DFT results

1T-hafnium ditelluride in P-3m1, trigonal
functional: PBE+D3
ΔE_f: -0.81 eV/atom

Pd2TiIn in Fm-3m
functional: rVV10
ΔE_f: -0.53 eV/atom

delta-yttrium dihydride in Fm-3m, cubic
functional: r2SCANh
ΔE_f: -0.81 eV/atom
measured: formation enthalpy -221.8 kJ/mol (cubic, 298 K)

pyrite FeS2 in Pa-3
functional: vdW-DF3-opt2
ΔE_f: -0.69 eV/atom
measured: formation enthalpy -178.2 kJ/mol

zirconium tetrachloride in P2/c, monoclinic
functional: SCAN
ΔE_f: -2.12 eV/atom
measured: formation enthalpy -980.52 kJ/mol (polycrystal, 298.15 K, chlorination calorimetry)

Sc-Au compound ScAu2 in I4/mmm, tetragonal
functional: PET-OMat (a learned potential that was trained on PBE), at its own relaxed structure and not DFT's
ΔE_f: -0.84 eV/atom
measured: formation enthalpy -250.2 kJ/mol, or -0.8644 eV/atom (high-temperature direct synthesis calorimetry)

mercury indium sulfide in Fd-3m, cubic
functional: PBE
ΔE_f: -0.46 eV/atom

FeO in Fm-3m
functional: RPBE
ΔE_f: -0.78 eV/atom
measured: formation enthalpy -64.6 kcal/mol (298 K)

demicheleite-(Cl) (bismuth sulfochloride)
functional: optB86b-vdW
ΔE_f: -0.79 eV/atom
measured: formation enthalpy -207.5 kJ/mol (powder, 298 K, decomposition pressure measurements)

pyrite-type RhSe2 in Pa-3
functional: optB88-vdW
ΔE_f: -0.40 eV/atom

YAg2 in I4/mmm
functional: r2SCAN
ΔE_f: -0.32 eV/atom
measured: formation enthalpy -79.8 kJ/mol, or -0.2757 eV/atom (high-temperature direct synthesis calorimetry)

hexagonal tungsten carbide in P-6m2, hexagonal
functional: r2SCAN+rVV10
ΔE_f: -0.21 eV/atom
measured: formation enthalpy -38.1 kJ/mol, or -0.197 eV/atom (hexagonal, 298 K, error above 10%)

Ni3B in Pnma
functional: optB86b-vdW
ΔE_f: -0.26 eV/atom
measured: formation enthalpy -88.9 kJ/mol, or -0.23 eV/atom (orthorhombic, 298 K)

Ce3Ga3Ge2O10S3 in P-62c, hexagonal
functional: revPBE
ΔE_f: -1.97 eV/atom

lithium hexafluorozirconate in P-31m, trigonal
functional: revPBE
ΔE_f: -3.31 eV/atom

tetragonal sodium borohydride in P42/nmc, tetragonal
functional: r2SCAN+rVV10
ΔE_f: -0.39 eV/atom
measured: NaBH4 (cubic, Fm-3m): formation enthalpy -183.3 kJ/mol, or -0.3166 eV/atom (298 K)

perovskite potassium cobalt fluoride
functional: r2SCANh
ΔE_f: -2.79 eV/atom

demicheleite-(I) (bismuth sulfoiodide)
functional: r2SCAN+D3
ΔE_f: -0.50 eV/atom
measured: formation enthalpy -121.2 kJ/mol, or -0.4187 eV/atom (powder, 298 K, EMF with an ionic-liquid electrolyte)

hexagonal iron germanide in P6/mmm, hexagonal
functional: PBE0
ΔE_f: 0.01 eV/atom

thorium(IV) nitride in R-3m, rhombohedral
functional: rVV10
ΔE_f: -1.71 eV/atom
measured: formation enthalpy -1315 kJ/mol (298.15 K, National Bureau of Standards evaluation of thermochemical measurements)

selenium dioxide in P42/mbc, tetragonal, structure from r2SCAN with the rVV10 vdW correction
functional: RPA
ΔE_f: -0.75 eV/atom
measured: formation enthalpy -230 kJ/mol (298 K)

zinc blende aluminum phosphide
functional: SCAN
ΔE_f: -0.75 eV/atom
measured: formation enthalpy -166.5 kJ/mol, or -0.8628 eV/atom (single crystal, 298 K)

rubidium indium sulfide (RbInS2) in C2/c, monoclinic
functional: BEEF-vdW
ΔE_f: -1.01 eV/atom

UO2 in Fm-3m
functional: PBEsol
ΔE_f: -3.26 eV/atom
measured: formation enthalpy -257 kcal/mol

zircon-type neodymium vanadate
functional: LAK
ΔE_f: -3.30 eV/atom

TaMn2 in P63/mmc
functional: HSEsol
ΔE_f: 0.13 eV/atom
measured: formation enthalpy -43 kJ/mol (give or take 0.026, by direct synthesis calorimetry)

LiMgVO4 in Cmcm
functional: PBE+D3
ΔE_f: -2.56 eV/atom

cesium osmium oxide (CsOs2O6) in Fd-3m, cubic
functional: r2SCAN+rVV10
ΔE_f: -1.40 eV/atom

delafossite palladium cobaltate in R-3m, rhombohedral
functional: r2SCAN+D3
ΔE_f: -1.08 eV/atom

monoclinic double perovskite strontium yttrium niobate
functional: LDA
ΔE_f: -3.47 eV/atom

orthorhombic platinum silicide
functional: r2SCAN+D3
ΔE_f: -0.71 eV/atom
measured: formation enthalpy -120 kJ/mol, or -0.62 eV/atom (298.15 K)

CoSn-type RhPb
functional: vdW-DF-cx
ΔE_f: -0.03 eV/atom
measured: formation enthalpy -33 kJ/mol, or -0.171 eV/atom (high-temperature direct synthesis calorimetry)